{"compound": "GaIn₂ScO₆", "space_group": "R3, #146", "method": "LDA", "calculated band gap [eV]": 2.2}
{"compound": "TiZrHf₂O₈", "space_group": "P-42m, #111", "method": "HSEsol", "calculated band gap [eV]": 5.1}
{"compound": "VFeSb", "space_group": "F-43m", "method": "WC", "atomic volume [Å³ per atom]": 16}
{"compound": "MoGeSi", "space_group": "I4mm", "method": "PBEsol", "remark": "doubtful", "electronic DOS in a window of about ±0.2 eV centered on the Fermi energy [states/eV per atom]": 0.125}
{"compound": "Sn₂Si₃Ge₅", "space_group": "R3m, #160", "method": "HSE06", "remark": "doubtful: the step to a band edge, which was taken from another method's bands, may not hold here", "calculated band gap [eV]": 0.0}
{"compound": "Al₂GaInO₆", "space_group": "R3, #146", "method": "SCAN", "remark": "doubtful", "directionally averaged hole effective mass (harmonic mean) [m_0]": 1.698}
{"compound": "half-Heusler BiPdCe", "method": "SevenNet-l3i5 (machine-learned potential)", "enthalpy of formation [eV/atom]": -0.9}
{"compound": "P₂FeGaO₆", "space_group": "R3m, #160", "method": "PBE+U", "remark": "doubtful", "directionally averaged hole effective mass (harmonic mean) [m_0]": 3.120}
{"compound": "Al₂AsN", "space_group": "P4/mmm, #123", "system": "-4.5% uniaxial strain along [100], other dimensions held", "method": "PBE+D3(BJ)", "lowest optical-branch frequency at the BZ center (negative for an imaginary mode) [cm-1]": -324.7}
{"compound": "GaPO₄ (gallium(III) phosphate)", "space_group": "I-4, #82", "method": "MACE-MPA-0 (machine-learned potential)", "atomic volume [Å³ per atom]": 16, "experiment": "GaPO4 (P3121): volume 12.74 Å³/atom (293 K, diffraction)"}
{"compound": "CoNi3Sn4", "space_group": "R3", "method": "PBE", "remark": "without LO-TO splitting", "highest optical phonon frequency at Γ [cm-1]": 190}
{"compound": "TiAl₂SrO₆", "space_group": "R32, #155", "method": "PBE0", "calculated band gap [eV]": 3.8}
{"compound": "SnInTe₂", "space_group": "P4/mmm, #123", "system": "+0.5% biaxial strain in the (001) plane", "method": "PBEsol", "calculated band gap [eV]": 0.0}
{"compound": "BiSb3Se2Te4", "system": "sheet", "method": "PBE", "CBM depth below vacuum [eV]": 4.3}
{"compound": "Zr5CuSn3", "space_group": "P63/mcm", "method": "PBEsol", "atomic volume [Å³ per atom]": 20}
{"compound": "CuCoTi₂", "space_group": "P4/mmm, #123", "system": "+2.25% shear strain between [100] and [001]", "method": "BLYP", "remark": "doubtful", "magnetic moment [Bohr magnetons per atom]": 0.1}
{"compound": "GeSi2", "space_group": "I-4m2", "method": "PET-OMat-S (machine-learned potential)", "atomic volume [Å³ per atom]": 21}
{"compound": "CdZn4O5", "space_group": "R3m", "method": "PBEsol", "crystal density [g/cm³]": 5.970, "mean nearest-neighbour distance [Å]": 1.982, "cell parameter a [Å]": 3.272, "lattice parameter c [Å]": 40.86, "avg. NN distance at the Cd site (4 neighbors) [Å]": 2.162}
{"compound": "K4AgAuBi2", "space_group": "C2/m", "system": "+1% biaxial strain in the (100) plane", "method": "PBE+D3(BJ)", "energy relative to the unstrained structure [meV per atom]": 0.586, "half-trace of the in-plane stress tensor (compression negative) [GPa]": 0.265}
{"compound": "CuCoV₂Sc₂", "space_group": "P4/mmm, #123", "method": "PBE", "magnetic moment [Bohr magnetons per atom]": 0.1}
{"compound": "Ti₃Hf₂N₅", "space_group": "C2/m, #12", "system": "-2.4% biaxial strain in the (001) plane", "method": "PBEsol", "maximum distance from Ti to its first-shell neighbors [Å]": 2.179, "strain along the (001) plane normal [%]": 1.547}
{"compound": "wurtzite aluminium nitride", "space_group": "P6₃mc, #186", "method": "PET-OMAD-S (machine-learned potential)", "G_Hill [GPa]": 117.0, "isotropic Young's modulus in the Voigt–Reuss–Hill (VRH) scheme [GPa]": 292.1, "elastic stiffness coefficient c11 [GPa]": 370.1, "elastic stiffness coefficient c12 [GPa]": 130.8, "elastic stiffness coefficient c13 [GPa]": 93.81, "elastic stiffness coefficient c33 [GPa]": 362.1, "experiment": "shear modulus 127 GPa (ceramic, hot pressed, 1% porosity), Young's modulus 350 GPa (hexagonal, ceramic, approximate), C11 410 GPa, C12 140 GPa (hexagonal, single crystal, extracted by fitting measured SAW data, surface acoustic wave velocities), C13 99 GPa, C33 388.5 GPa (single crystal, ultrasonic pulse-echo)"}
{"compound": "TiHfN₂", "space_group": "P4/mmm, #123", "method": "PBE", "electronic DOS in a window of about ±0.2 eV centered on the Fermi energy [states/eV per atom]": 0.417, "average Fermi velocity [10⁵ m/s]": 7.270}
{"compound": "NbWZrC₃", "space_group": "P3m1, #156", "method": "PET-OMAD-S (machine-learned potential)", "enthalpy of formation [eV/atom]": -0.5}
{"compound": "Pt₃Ir₃Zr₂B₂", "space_group": "P4mm, #99", "method": "PBEsol", "electronic DOS in a window of about ±0.2 eV centered on the Fermi energy [states/eV per atom]": 0.411}
{"compound": "B2 ScCd", "space_group": "Pm-3m", "method": "SevenNet-l3i5 (machine-learned potential)", "atomic volume [Å³ per atom]": 22}
{"compound": "Ti₃HfSi₂Ge₂", "space_group": "Pm, #6", "system": "-2.25% biaxial strain in the (001) plane", "method": "r2SCAN+rVV10", "electronic DOS in a window of about ±0.2 eV centered on the Fermi energy [states/eV per atom]": 0.305}
{"compound": "macedonite (lead(II) titanate)", "system": "+1% biaxial strain in the (001) plane", "method": "PBEsol", "remark": "doubtful: the result may have an error that comes from the set-up or the analysis", "electron effective mass m* [m_0]": 0.78}
{"compound": "GaCd₄Ni₅", "space_group": "P4/m, #83", "method": "PBEsol", "remark": "doubtful: it includes the strain energy of another functional's geometry", "enthalpy of formation [eV/atom]": -0.1}
{"compound": "Ge3N4", "space_group": "I-43d", "method": "MACE-MPA-0 (machine-learned potential)", "bulk elastic modulus [GPa]": 180, "experiment": "Ge3N4 (Fd-3m): bulk modulus 295 GPa (powder, high-pressure equation of state)"}
{"compound": "Pb2SSe", "space_group": "C2/m", "method": "rSCAN", "enthalpy of formation [eV/atom]": -0.7}
{"compound": "Cd₂SSe", "space_group": "R3m, #160", "method": "MACE-MPA-0 (machine-learned potential)", "lowest optical-branch frequency at the BZ center (negative for an imaginary mode) [cm-1]": 35.72}